Simulation summary

We ran PBE0 on AlAuHf (space group F$\bar{4}$3m) and found that its theoretical band gap is 1.92 eV.

We ran HSE06 on LaOBr (space group P4/nmm) (at 1.5 GPa) and found that its theoretical smallest direct gap is 5.201 eV. Experimentally, LaOBr (P4/nmm) at ambient pressure has an optical gap of 5.35 eV (powder, diffuse reflectance edge).

We ran Stillinger-Weber (force field) on ZnS (space group P6$_3$mc) (+0.5% strain applied along the [1$\bar{1}$00] axis) and found that its energy relative to the unstrained cell is 0.092 meV/atom and its uniaxial stress, positive in tension is 0.296 GPa.

When W$_5$Ta$_3$ (space group I$\bar{4}$m2) is calculated with PET-OMAD-S (machine-learned potential), the elastic constant C44 is 88.50 GPa, the Poisson's ratio (Hill average) is 0.346, the longitudinal speed of sound in a polycrystal is 4.418 km/s, the transverse speed of sound in a polycrystal is 2.144 km/s and the elastic Debye temperature is 282.8 K.

We ran HISS+SOC on RuYLa$_2$Ca (space group P4/mmm) (lattice fixed to that of SrLa$_2$YRu) and found that its theoretical band gap is 0.00 eV.

We ran r2SCAN on Sb$_3$Se$_2$ (space group R$\bar{3}$m) (-3.6% (0001) biaxial strain) and found that its lowest optical phonon at the zone centre (negative if imaginary) is 23.37 cm⁻¹.

When ordered Sr$_{1.5}$Ca$_{0.5}$Li (space group P4/mmm) (lattice fixed to that of Sr$_3$CaZn$_2$) is calculated with r2SCAN, the mean distance to the nearest neighbour is 3.534 Å and the mean distance from the Li site to its 8 nearest neighbours is 3.466 Å.

We ran PBEsol on ordered Al$_{0.4}$In$_{0.2}$Ga$_{0.4}$As (space group Cm) (+2.4% (010) biaxial strain) and found that its energy relative to the unstrained cell is 11.68 meV/atom and its mean in-plane stress, positive in tension is 3.201 GPa.

When ZrHf$_2$S$_6$ (space group Cm) (-1% strain applied along the [100] axis) is calculated with PBEsol, the volume is 21.8 Å³ per atom.

We ran PET-OMat-S (machine-learned potential) on IrNiSi4 (space group R-3m) and found that its elastic constant C44 is 37.33 GPa, its Poisson's ratio (Hill average) is 0.401, its longitudinal speed of sound in a polycrystal is 5.394 km/s, its transverse speed of sound in a polycrystal is 2.189 km/s and its elastic Debye temperature is 302.5 K.

When Rh$_3$PtCa$_2$ (space group R$\bar{3}$m) is calculated with PET-OMat-S (machine-learned potential), the volume is 18.2 Å³ per atom.

We ran HSE06+D3 on Ir$_2$SeSF$_2$ (space group Pm) and found that its density is 8.822 g/cm³, its mean distance to the nearest neighbour is 2.268 Å, its mean distance from S to its 3 nearest neighbours is 2.242 Å and its mean distance from Se to its 3 nearest neighbours is 2.357 Å.

When cubic perovskite SrSiO$_3$ (at 10 GPa) is calculated with r2SCAN, the lattice constant a is 3.609 Å, the density is 5.782 g/cm³, the mean distance to the nearest neighbour is 1.954 Å, the shortest distance from Sr to its first shell of neighbours is 2.552 Å, the longest distance from Sr to its first shell of neighbours is 2.552 Å and the change in volume is -3.923 %. In the lab, SrSiO3 (hexagonal SrSiO3) at ambient pressure shows a density of 3.65 g/cm³ (single crystal).

When ordered CaGeTe$_{0.5}$Se$_{1.5}$ (space group Pm) is calculated with PET-MAD-S 1.6 (machine-learned potential), the volume is 26.4 Å³ per atom.

We ran HSE06 on In$_2$Co$_3$B$_2$ (space group Cmmm) and found that its volume is 12.1 Å³ per atom.

We ran PET-OMat-S (machine-learned potential) on AlMo$_4$ (space group I4/m) (remark: without LO-TO splitting) and found that its highest zone-center phonon frequency is 312 cm⁻¹.

We ran r2SCAN on ZnPt$_3$V$_2$ (space group P4/mmm) (+0.75% strain applied along the [001] axis) and found that its theoretical band gap is 0.00 eV.

When ScTiInAl (space group I4/mmm) is calculated with HSE06, the transverse speed of sound in a polycrystal is 3.403 km/s and the elastic Debye temperature is 416.9 K.

When Ag$_3$Si$_2$ (space group R$\bar{3}$m) is calculated with MS-PBEl, the volume is 16.1 Å³ per atom.

We ran M06-SX on ScNaS$_2$ (space group R3m) and found that its theoretical band gap is 3.12 eV.

When Ba$_2$NI (space group R$\bar{3}$m) is calculated with PBEsol, the mean electron effective mass is 0.53 electron masses.

When YRhTe (space group F-43m) is calculated with RPA@r2SCAN, the formation energy is -1.18 eV per atom.

When ordered Sn$_{0.5}$Si$_{0.5}$S$_2$ (space group I$\bar{4}$) is calculated with AM05, the hole mass (harmonic mean over directions) is 0.898 m_e.

We ran r2SCAN on NbScMg$_2$O$_6$ (space group Fm$\bar{3}$m) and found that its volume is 12.5 Å³ per atom.

When AgNi$_5$ (space group Cmmm) is calculated with r2SCAN, the density is 9.552 g/cm³, the mean distance to the nearest neighbour is 2.468 Å, the lattice constant a is 3.602 Å, the lattice constant b is 10.75 Å, the lattice constant c is 3.604 Å and the mean distance from the Ag site to its 12 nearest neighbours is 2.581 Å.

We ran SevenNet-0 (machine-learned potential) on ordered Hf$_{1.5}$Ti$_{1.5}$MoGa$_2$ (space group C2/m) and found that its formation energy is -0.43 eV per atom.

We ran r2SCAN on ZnNa$_3$F$_6$ (space group C2/m) and found that its formation energy is -2.55 eV per atom.

When TiNbTa$_2$N$_4$ (space group Pmm2) is calculated with PET-OMat-S (machine-learned potential), the volume is 10.7 Å³ per atom.

When GaSiO$_3$ (space group P$\bar{3}$1m) (shear strain of +2.25% between the [0001] and [11$\bar{2}$0] directions) is calculated with r2SCAN+D4, the theoretical band gap is 4.65 eV.

When ordered In$_{0.6}$Al$_{0.4}$P (space group I$\bar{4}$m2) is calculated with TASK, the mean electron effective mass is 0.28 electron masses.

We ran PBEsol on ZrAg2Ga (space group I4/mmm) and found that its elastic Debye temperature is 218.7 K.

We ran r2SCAN on Zn$_5$BeS$_4$Te$_2$ (space group Cm) and found that its static dielectric constant is 9.6.